| Formula | Symmetry | System | Theory | Remark | Result | experiment |
|---|---|---|---|---|---|---|
| AuIn4 | I4/mmm | - | PBEsol | - | cell volume per atom 23.4 Å^3/atom | - |
| orthorhombic intermetallic CoFe2 | Fmmm | - | PBEsol | - | density of states N(E) averaged over approximately EF ± 0.2 eV 0.688 states/eV per atom; average vF 3.818 10⁵ m/s; spin polarisation near the Fermi level -36.53 %; maximum local spin moment 2.540 μB | - |
| cubic Pr3BePSe4 | P-43m | at 2 gigapascals | r2SCAN+D4 | - | total DOS at the Fermi energy 2.509 states/eV per atom; spin polarisation near the Fermi level 99.77 %; maximum local spin moment 1.910 μB | - |
| tetragonal SnHfSi2O8 | I-4m2 | +1.5% [100]/[001] shear strain | PBE | without LO-TO splitting | ω_max(Γ) 970 cm⁻¹ | - |
| tetragonal SnZrSrBaO6 | I-4 | - | HSE06@PBE | - | theoretical direct band gap 5.604 eV | - |
| trigonal nickel telluride Ni5Te8 | P-3m1 | - | PET-OMat-S (machine-learned potential) | without LO-TO splitting | ω_max(Γ) 218 cm⁻¹ | - |
| InAl7N8 | P3m1 | - | PBEsol | - | theoretical bandgap 1.34 eV | - |
| tetragonal Al2PAs | P-4m2 | - | PBEsol | - | cell volume per atom 21.7 Å^3/atom | - |
| monoclinic TiCrCN | Cm | biaxially strained by +2.4% in the (001) plane | WC | - | density of states N(E) averaged over approximately EF ± 0.4 eV 0.358 states/eV per atom; maximum local spin moment 1.739 μB | - |
| monoclinic ruthenium cobalt silicide RuCo4Si10 | C2/m | at 8 gigapascals | PBE | - | lattice parameter a 11.98 Å; unit-cell parameter b 3.768 Å; c 9.052 Å; theoretical density 5.410 g/cm3; average nearest-neighbor distance 2.271 Å; distance from silicon to the closest atom in its first coordination shell 2.236 Å | - |
| ZrN | P63/mmc | -0.5% biaxial strain in the (11-20) plane | LDA | without LO-TO splitting | ω_max(Γ) 669 cm⁻¹ | - |
| PtSe2 | - | sheet, +2.4% uniaxial strain in its plane, at right angles to a shortest lattice vector | PBE | - | theoretical direct band gap 1.389 eV | - |
| calcite CaCO3 | - | biaxially strained by -0.8% in the (0001) plane | PBEsol | - | cell volume per atom 12.1 Å^3/atom | unstrained CaCO3 (R-3c): volume 12.27 Å³/atom (diffraction) |
| monoclinic intermetallic Co2AgPd | P2/m | spin-polarized, FM | PBEsol | - | E_form 0.30 eV atom⁻¹ | - |
| gamma-HMnO2 | - | at 16 gigapascals | PBE+U | - | net spin moment 0.00 μB per atom | - |
| delta-TiN | - | - | r2SCAN | without LO-TO splitting | ω_max(Γ) 525 cm⁻¹ | - |
| hexagonal molybdenum rhenium selenide MoReSe4 | P-6m2 | - | rev-vdW-DF2 | - | net spin moment 0.06 μB per atom | - |
| tetragonal titanium tantalum niobium nitride TiTaNb2N4 | P4/mmm | at 1.5 gigapascals | PBEsol | - | volume strain εV -0.448 % | - |
| monoclinic SnSi2CO8 | C2 | - | rSCAN | doubtful | harmonic average of the effective mass of holes over crystal directions 3.403 mₑ | - |
| D022 Pd3Nb | I4/mmm | - | r2SCAN | - | density of states N(E) averaged over approximately EF ± 0.4 eV 0.478 states/eV per atom | - |
| orthorhombic tungsten oxide WO3 | Cmcm | uniaxial [100] strain of -3% | r2SCAN | - | electron band mass 0.36 mₑ | unstrained WO3 (P21/c): electron mass 0.9 m_e (298 K, approximate value) |
| FePd | P63/mmc | -2% biaxial strain in the (0001) plane | PBEsol | - | net spin moment 1.57 μB per atom | unstrained FePd (disordered fcc, Fm-3m): saturation moment per atom 1.5 μB (298 K, atomically disordered) |
| cubic Sn3SiGe4 | P-43m | biaxially strained by +0.8% in the (001) plane | PBEsol | - | theoretical bandgap 0.00 eV | - |
| orthorhombic AlGaNP | Pmm2 | - | r2SCAN+D3(BJ) | doubtful | density of states N(E) averaged over approximately EF ± 0.2 eV 0.015 states/eV per atom | - |
| tetragonal GeScSbTe4 | I-4m2 | uniaxial [001] strain of -0.75% | MACE-MPA-0 (machine-learned potential) | - | strain energy Es 0.420 meV per atom; applied uniaxial stress (σ > 0 for tension) -0.587 GPa | - |
| orthorhombic SnSiO4 | F222 | biaxially strained by -3% in the (001) plane | PBE+D3(BJ) | - | cell volume per atom 16.9 Å^3/atom | - |
| monoclinic Ca4PTaS8 | C2/m | - | SevenNet-l3i5 (machine-learned potential) | - | Voigt–Reuss–Hill shear modulus 24.18 GPa; polycrystalline Young's modulus (Hill) 62.93 GPa | - |
| ScGaN2 | R-3m | - | SCAN | - | theoretical direct band gap 3.097 eV | - |
| TiTaRu2 | P4/mmm | +1% biaxial strain in the (110) plane | AM05 | - | density of states N(E) averaged over approximately EF ± 0.2 eV 0.780 states/eV per atom; average vF 3.535 10⁵ m/s; strain energy Es 3.106 meV per atom; avg. in-plane stress (+ = tension) 3.441 GPa | - |
| orthorhombic magnesium cadmium tin oxide MgCdSn2O6 | Pmn21 | - | PBEsol | - | d_max from O to its first coordination shell 2.453 Å | - |
| EuCuP | P63/mmc | - | PBEsol | - | maximum local spin moment 6.693 μB | - |
| HfTa2C2Si | P3m1 | +4.5% shear strain between [0001] and [1-100] | rev-vdW-DF2 | - | theoretical bandgap 0.00 eV | - |